Calculated properties

W₂S₃O₃ (space group C2/m, no. 12) by HSEsol (remark: doubtful) → theoretical band gap 0.2 eV
Hf₃Rh (space group Fm-3m, no. 225) by BEEF-vdW → theoretical band gap 0.0 eV
B₃N₂P (space group I-4m2, no. 119) by HSE06 → theoretical band gap 2.4 eV
GaIn3As4 (space group P-3m1), +4.5% shear strain between [1-100] and [0001] by v2-sregTM → theoretical band gap 0.0 eV; vs measured: unstrained GaIn3As4 (alloy, F-43m): band gap 0.57 eV (13 K, photoluminescence)
Y₂HfZn₃ (space group C2/m, no. 12) by HSE06 → theoretical band gap 0.0 eV
In₂GaBi₃ (space group I-4m2, no. 119) by HSE06 → theoretical band gap 0.0 eV
Ca₂HgCuP₂ (space group P-6m2, no. 187) by HSE06 → theoretical band gap 0.0 eV
KC₂S₂ (space group I4/mmm, no. 139) by MS0 → theoretical band gap 2.0 eV
CsHg₂InSe₄ (space group I222, no. 23) by r2SCAN → theoretical band gap 1.9 eV
AgC₂N₃ (space group Cmcm, no. 63) by RS-DDH → theoretical band gap 4.6 eV
Fe3Pt6MnNi2 (space group C2/m) by HISS (remark: not the ground state; doubtful: it relaxed to a cell whose proportions differ from the given one's by over 8%) → theoretical band gap 0.0 eV
TaIrGe (space group F-43m, no. 216), (110) plane strained biaxially by +0.8% by LDA → theoretical band gap 0.8 eV; vs measured: unstrained TaIrGe (cubic half-Heusler (LiAlSi-type), F-43m): band gap 1.64 eV (ceramic, 300 K, UV-vis diffuse reflectance)
Hf3TiPd2 (space group P4mm), -2.4% biaxial strain in the (001) plane by TM → theoretical band gap 0.0 eV
YSc₂GaN₄ (space group Pm, no. 6) by PBEsol → theoretical band gap 1.7 eV
Ga₄AlInAs₂Sb₄ (space group C2, no. 5) by HSE06 → theoretical band gap 0.6 eV
Na₂LaBiS₄ (space group P2/m, no. 10) by HSE06 → theoretical band gap 2.6 eV
CaCdPH (space group P63mc) by LDA → theoretical band gap 0.9 eV
MoN₂ (space group P6₃/mmc, no. 194), uniaxial [11-20] strain of -2.4% by DD-RSH-CAM → theoretical band gap 1.4 eV
La₂InGe (space group Amm2, no. 38) by HSE03+SOC → theoretical band gap 0.0 eV
CaLa₂Ir (space group R-3m, no. 166) by PBEsol → theoretical band gap 0.0 eV
RbTlS (space group R3m, no. 160) by MS0 → theoretical band gap 1.8 eV
MoSnS₂Se₂ (space group P-6m2, no. 187) by PBEsol+DMFT → theoretical band gap 0.0 eV
Sc₃Zr (space group Cmmm, no. 65) by HSE06 → theoretical band gap 0.0 eV
TlBiS2 (space group R-3m), at 0.5 GPa by r2SCANh → theoretical band gap 1.0 eV; vs measured: TlBiS2 (R-3m) at ambient pressure: band gap 0.4 eV
zinc blende GaAs, uniaxial [001] strain of +4.5% by BLYP → theoretical band gap 0.0 eV; vs measured: unstrained GaAs (F-43m): band gap 1.43 eV (bulk)
ZrS₂ (space group Pca2₁, no. 29) by PBEsol → theoretical band gap 0.8 eV; vs measured: ZrS2 (phase not stated): band gap 1.7 eV (bulk)
CoRh₃Se₈ (space group R-3m, no. 166) by LDA → theoretical band gap 0.0 eV
WAlO4 (space group C2/m), +1% biaxial strain in the (010) plane by r2SCAN-L → theoretical band gap 1.3 eV
ordered Cd₀.₂₅Zn₀.₇₅S (space group P-43m, no. 215) by DD-r2SCANH → theoretical band gap 3.5 eV; vs measured: Cd0.25Zn0.75S (alloy, P63mc): band gap 3.2 eV (film, optical absorption)
MgZrRhZn (space group F-43m, no. 216) by r2SCAN-L → theoretical band gap 0.0 eV
Bi3S3O2 (space group I4/mmm) by HISS → theoretical band gap 1.1 eV
Ge3SSe2 (space group C2/m) by r2SCAN → theoretical band gap 0.0 eV